Calculated properties

compound	symmetry	method	result	observed
half-Heusler HfIrSb	F-43m, #216	DD-RSH-CAM with spin-orbit coupling	calculated E_g^dir − E_g (DD-RSH-CAM) 0.00 eV	-
LaMnO3	C2/c, #15	r2SCAN+U+rVV10	magnetic moment 0.80 μB per atom	-
ZnAl4TcSe8	P-4, #81	r2SCAN+rVV10	volume 24.5 Å³/atom	-
KYGeS4	P21, #4	HSE06	calculated minimum direct band gap 3.56 eV	band gap = 3.15 eV
Rb2CrAgH6	P-3m1, #164	r²SCAN	formation energy -0.15 eV per atom	-
Na2Ge	P4/nmm, #129	GGA-PBE	crystallographic density D_x 2.51 g/cc; energy above the convex hull of competing phases 241 meV per atom; cohesive energy of the solid 1.83 eV per atom; N(E_F) 0.74 per eV per atom	-
ScHf2TiN5	Cm, #8	r²SCAN	formation energy -1.87 eV per atom	-
NaPb2Se3	Immm, #71	r²SCAN	crystallographic density D_x 6.84 g/cc; cohesive energy of the solid 3.13 eV per atom; N(E_F) 0.581 per eV per atom	-
CdHfO3	R32	GGA-PBE	crystallographic density D_x 8.30 g/cc; energy above the convex hull of competing phases 45 meV per atom; cohesive energy of the solid 5.74 eV per atom	-
LiSrAs	P-62m, #189	r²SCAN	crystallographic density D_x 3.90 g/cc; energy above the convex hull of competing phases 30 meV per atom; cohesive energy of the solid 3.26 eV per atom	-
Cu2As2O7	C2/c, #15	r²SCAN	crystallographic density D_x 4.67 g/cc; energy above the convex hull of competing phases 1 meV per atom; cohesive energy of the solid 4.15 eV per atom	Cu2As2O7 (monoclinic): density = 4.67 g/cm³
Lu2ScCoC4	Immm, #71	r²SCAN	shear modulus 118.5 GPa; elastic modulus (E) 291 GPa	-